Computed values

Crystal	Symmetry	System	Functional	Result	measured
(110)-oriented Cd₂OSe surface	I4̄2d	5.9 Å thin film	r2SCAN+D4	E_vac − E_VBM 5.7 eV	-
silver indium disulfide (AgInS₂)	Pna2₁	(100) facet, 14.0 Å thin film	HSEsol	computed energy band gap 1.7 eV	bulk AgInS2 (Pna21): band gap = 1.98 eV (300 K, polarized electroreflectance)
VPtSe4	-	W substituting for V in a sheet, 1 in 6	r2SCAN meta-GGA	computed widest band gap in the vicinity of the Fermi level 0.248 eV; computed gap between the highest occupied and lowest unoccupied levels 0.248 eV	-
Cd₂SeTe	P3m1	S_Te center, site fraction 1/9	DFT-LDA	computed gap between the highest occupied and lowest unoccupied levels 0.058 eV	-
Ba₂CuGa₇	P4mm	Vac_Ga[0] center (site 3 of 5), 30-atom simulation cell	DFT (PBEsol)	density of states within about 0.4 eV of the Fermi energy 0.411 states/eV per atom	-
S	C2221	-	HSE03	CBM effective mass 0.68 m_e	-
ZrTi₂Te₄	C2/m	-	PBEsol+DMFT	maximum dynamically screened moment of a d shell in the paramagnetic state 0.444 μ_B; max. d-shell μ_inst 1.701 μ_B; mass enhancement factor 1.346	-
(101)-oriented Zr₂BiO₂ surface	I4/mmm	10.6 Å thin film	DFT-LDA	density of states within about 0.2 eV of the Fermi energy 0.418 states/eV per atom	-
(101)-oriented V₈Au surface	I4/mmm	11.6 Å thin film	r2SCAN+D3(BJ)-ATM	density of states within about 0.2 eV of the Fermi energy 1.160 states/eV per atom	-
Y₄ON	F222	-	r2SCAN meta-GGA	calculated density 5.205 g/cm^3; average nearest-neighbour interatomic distance 2.402 angstrom; O–neighbour distance averaged over the 6 closest atoms 2.446 angstrom; N–neighbour distance averaged over the 6 closest atoms 2.415 angstrom	-
LaAuCu₂	Cmcm	-	TM	computed energy band gap 0.0 eV	-
(101)-oriented ThCr2Si2-type BaRu₂As₂ surface	-	3.9 Å thin film	DFT (PBEsol)	E_vac − E_VBM 4.3 eV	-
ruthenium diboride (RuB₂)	Pmmn	-	r2SCAN meta-GGA	lattice parameter a 2.868 angstrom; lattice parameter b 4.643 angstrom; unit-cell edge length c 4.038 angstrom	a = 2.866 Å (powder XRD, on the paper's own axes)
plumbic oxide (PbO₂)	-	(010)-oriented film, with a thickness of about 15 Å	HSE12+SOC	electron affinity χ 7.5 eV	-
La₃CoAl₃Si₂	P6̄2m	-	r2SCAN meta-GGA	atomic volume 22 A^3/atom	-
Sc₆Te₃S₂	C2	-	r2SCAN meta-GGA	S–neighbour distance averaged over the 6 closest atoms 2.576 angstrom; Te–neighbour distance averaged over the 6 closest atoms 2.908 angstrom	-